With HSE12s, we obtain for Cr₂Se₂ClI in Pmm2, no. 25 a magnetic moment of 1.00 μB/atom.

With hybrid DFT (HSE06), we obtain for copper(I) dicyanamide in Pnma, no. 62 a computed VBM–CBM gap of 4.14 eV.

With SevenNet-l3i5 (machine-learned potential), we obtain for CsRbCu₆Se₄ in Cm, no. 8 (remark: without LO-TO splitting) a top zone-centre optical mode of 197 cm-1.

Calculations on MnZn₂ in P4/mmm, no. 123 with DFT-PBEsol (remark: not the ground state) yield a V/N of 16.1 Å3/atom.

With DFT (r2SCAN), we obtain for SrGeH₆ in R3̄m, no. 166 an E_f of -0.09 eV/atom.

Measurements on unstrained V3Sn (Pm-3n) find a volume of 15.23 Å³/atom (diffraction). With DFT-PBEsol, we obtain for A15 V₃Sn in Pm3̄n, no. 223 (-0.5% biaxial strain parallel to (111)) a V/N of 14.7 Å3/atom.

With r²SCAN-L, we obtain for IrAl2 in Fm-3m (-1% uniaxial strain along [111]) a V/N of 16.7 Å3/atom.

Calculations on Na₂AuGaF₆ in C2/m, no. 12 (+1% biaxial strain parallel to (100)) with HSE06+BSE yield a binding energy Eb of the lowest-energy direct exciton of 3.185 eV.

With DFT (LDA), we obtain for Cu3Ga in Fm-3m an E_f of -0.10 eV/atom.

Calculations on NaAlO2 in P63/mmc (on the lattice of AgAlO2) with hybrid DFT (HSE06) yield an average nearest-neighbor distance of 1.969 Å and a mean distance between the sodium site and the 2 closest atoms of 2.080 Å.

With DFT (LDA), we obtain for Sn₂TaTe₆ in C2/m, no. 12 (remark: doubtful: it includes the strain energy of another functional's geometry) an E_f of -0.14 eV/atom.

With hybrid DFT (HSE06), we obtain for K₂TiPoO₆ in Fm3̄m, no. 225 a computed direct gap Eg,dir of 1.562 eV.

With DFT-PBEsol, we obtain for La₂Pd₃PtAgGa₃ in Cm, no. 8 (-3% biaxial strain parallel to (001)) a maximum first-shell Pt–neighbour separation r_max of 2.995 Å and a strain along the (001) plane normal of 3.976 %.

Calculations on InGa₄AlP₆ in Pmm2, no. 25 (uniaxial [001] strain of +2%) with hybrid DFT (HSE06) yield a lattice parameter a of 3.884 Å, a b-axis length of 3.886 Å, a lattice parameter c of 16.98 Å, a crystallographic density Dx of 3.930 g/cc, an average nearest-neighbor distance of 2.390 Å and a min. P–1NN distance of 2.372 Å.

With DFT (r2SCAN), we obtain for silver tetracyanoborate in P4̄3m, no. 215 a Hill-averaged Poisson ratio of 0.465, a polycrystalline longitudinal sound velocity of 4.518 km/s, a S-wave velocity of the polycrystalline material of 1.151 km/s and an elastic Debye temperature θD of 146.9 K.

Calculations on LaBi2O4Cl in P4/mmm (+1% biaxial strain in the (001) plane) with DFT-PBEsol yield a hole effective mass (harmonic mean over directions) of 1.071 m0, a median energy of optical excitations of 5.922 eV, a ΔE vs. the undeformed cell of 2.077 meV per atom and an average in-plane normal stress (+ tensile, − compressive) of 2.100 GPa.

With rVV10, we obtain for CoC₄N₂H₄I₂ in Cmmm, no. 65 a density of states N(E) averaged over approximately EF ± 0.4 eV of 0.142 states/eV per atom, a spin polarisation near the Fermi level of 72.91 % and a maximum atom-resolved spin moment of 0.839 Bohr magnetons.

With DFT (r2SCAN), we obtain for Sn₂GeSeTe₂ in P3m1, no. 156 (-3% equibiaxial strain in (0001), other strain components zero) (remark: doubtful: the gap is so narrow that the bands may be crossed or inverted) a computed direct gap Eg,dir of 0.364 eV.

With r²SCAN+D3(BJ), we obtain for Cu₂HgSnS₂Te₂ in Fmm2, no. 42 a computed VBM–CBM gap of 0.00 eV.

With rev-vdW-DF2, we obtain for Hf₄SnS₄Se₆ in P3m1, no. 156 (uniaxial [11̄00] strain of +1%) a V/N of 24.2 Å3/atom.

With MACE-MPA-0 (machine-learned potential), we obtain for Ti₂Mo₅ in R3̄m, no. 166 a lowest zone-center optical phonon frequency (negative if imaginary) of 158.4 cm-1.

Calculations on AgZn₅ in P4/mmm, no. 123 with HSE12s yield a computed VBM–CBM gap of 0.00 eV.

In the lab, SrHfO3 (cubic perovskite, Pm-3m) at ambient pressure shows a band gap of 6.1 eV. With hybrid DFT (HSE06), we obtain for strontium hafnate in P6₃mc, no. 186 (at p = 15 GPa) a computed VBM–CBM gap of 3.99 eV.

Calculations on Y₂AlCo₃ in R3̄m, no. 166 with MS2 yield an E_f of -0.23 eV/atom.

With DFT-PBEsol, we obtain for In₂GaBNP₃ in P1, no. 1 (-2% biaxial strain parallel to (010)) a V/N of 16.9 Å3/atom.

Calculations on a 2D form of TaMoS₂Se₂ (+1% uniaxial strain along the shortest lattice vector) with hybrid DFT (HSE06) (remark: doubtful) yield a work function of 6.04 eV.

With N12, we obtain for BaSrPb in P4/nmm, no. 129 (remark: without LO-TO splitting) a top zone-centre optical mode of 128 cm-1.

With DFT-PBEsol, we obtain for Pb2CdS2Se in C2 an E_f of -0.53 eV/atom.

With r²SCAN+SOC, we obtain for Ti6In2N in P-3m1 (at 3 GPa) a V/N of 15.9 Å3/atom.

As measured, SiC (6H, P63mc) has a Young's modulus of 450 GPa (approximate value). As measured, SiC (α, P63mc) has a shear modulus of 179 GPa. Calculations on 2H-silicon carbide in P6₃mc, no. 186 with DFT (r2SCAN) yield a shear modulus (VRH average) of 202.4 GPa, an E_Hill of 468.5 GPa, a c11 of 535.5 GPa, a c12 of 105.9 GPa and a c13 of 47.45 GPa.

With PET-OMat-S+D3(BJ) (machine-learned potential), we obtain for Be₂Si₂P₃As in P1, no. 1 (ordered P1 structure with 58% unlike-atom pairs) a shear modulus (VRH average) of 63.97 GPa, an E_Hill of 156.1 GPa, a highest Γ-point phonon frequency of the simulation cell of 637.0 cm-1, a relative energy vs. C2 ordering of 39.12 meV per atom, a Hill-averaged Poisson ratio of 0.220 and a polycrystalline longitudinal sound velocity of 7.717 km/s.

With r²SCAN+rVV10, we obtain for Fe₃PdNi₁₂ in P4/mmm, no. 123 a computed VBM–CBM gap of 0.00 eV.